First-principles data

Ti3Ru (space group Immm) by HSE06 → DOS near E_F (about ±0.2 eV) 0.742 states/eV per atom, mean carrier speed at the Fermi energy 3.169 10⁵ m/s
CoIrSb2Te2 (space group P21) by LDA+U (remark: doubtful: the gap is so narrow that the bands may be inverted) → m_e* 0.75 m_0
BaMgTe2 (space group P4/mmm) by PBEsol → Hill-averaged shear modulus G_H 18.30 GPa, isotropic Young's modulus in the Voigt–Reuss–Hill (VRH) scheme 47.03 GPa, max. Γ phonon freq. (computed cell) 152.3 cm-1, VRH Poisson's ratio 0.285, longitudinal sound speed in the polycrystalline material 3.532 km s⁻¹, polycrystalline shear wave velocity 1.937 km s⁻¹
PbS (lead sulfide) (space group P21/m), pressurized to 1.5 GPa by r²SCAN → unit-cell parameter a 5.831 Å, cell length b 3.966 Å, unit-cell parameter c 9.881 Å, ρ_calc 6.957 g/cc, average nearest-neighbour interatomic distance 2.719 Å, shortest center-to-vertex distance in the S coordination polyhedron 2.690 Å; vs experiment: PbS (cubic, Fm-3m) at ambient pressure: density 7.5 g/cm³
Ag2CdSiTe4 (space group I-42m), on the lattice of Ag2CdGeTe4 by r²SCAN → lowest q = 0 optical phonon frequency ν_opt (minus sign if imaginary) 30.76 cm-1
ZnHgSi2O6 (space group R3) by r²SCAN → theoretical lowest direct band-gap energy E_dir 2.557 eV
chalcopyrite CdSnAs2 (space group I-42d) by PET-OMat-S (machine-learned potential) → formation energy from the elements -0.12 eV atom⁻¹; vs experiment: formation enthalpy -60.7 kJ/mol
Al4GaN5 (space group Immm) by r²SCAN → unit-cell parameter a 2.882 Å, cell length b 4.076 Å, unit-cell parameter c 14.42 Å, ρ_calc 4.856 g/cc, average nearest-neighbour interatomic distance 2.021 Å
ordered AlP0.25As0.75 (space group P-4m2) by PET-MAD-S 1.6+D3(BJ) (machine-learned potential) → volume per atom 22.0 Å³ per atom
AlAgZn (space group P-6m2), fixed MgAgZn cell by PET-MAD-S 1.6 (machine-learned potential) → lowest q = 0 optical phonon frequency ν_opt (minus sign if imaginary) -34.65 cm-1
SrZrO3 (space group Pnma), +2% biaxial strain in the (001) plane by r²SCAN → volume per atom 14.2 Å³ per atom; vs experiment: unstrained SrZrO3 (Pnma): volume 13.79 Å³/atom (diffraction)
V2B3 (space group Cmcm), +3% uniaxial deformation along [100] by SOGGA → DOS near E_F (about ±0.2 eV) 0.401 states/eV per atom, E_strained − E_unstrained 10.20 meV/atom, axial stress under uniaxial loading (tensile positive) 13.24 GPa
Na2Li2ZrO4 (space group C2/m) by RS-DDH → theoretical bandgap energy 6.42 eV
Ga2AlBP4 (space group R3m), on the lattice of Ga2AlBAs4 by HISS → theoretical lowest direct band-gap energy E_dir 1.698 eV
ordered Mg0.8Hg0.2O (space group I4/m) by HSE06 → theoretical lowest direct band-gap energy E_dir 3.639 eV, Hill-averaged shear modulus G_H 84.65 GPa, isotropic Young's modulus in the Voigt–Reuss–Hill (VRH) scheme 215.0 GPa, single-crystal elastic constant C11 237.3 GPa, single-crystal elastic constant C12 94.94 GPa, single-crystal elastic constant C13 122.3 GPa
Y6Ru4AgAu (space group I4/mmm) by WC → formation energy from the elements -0.46 eV atom⁻¹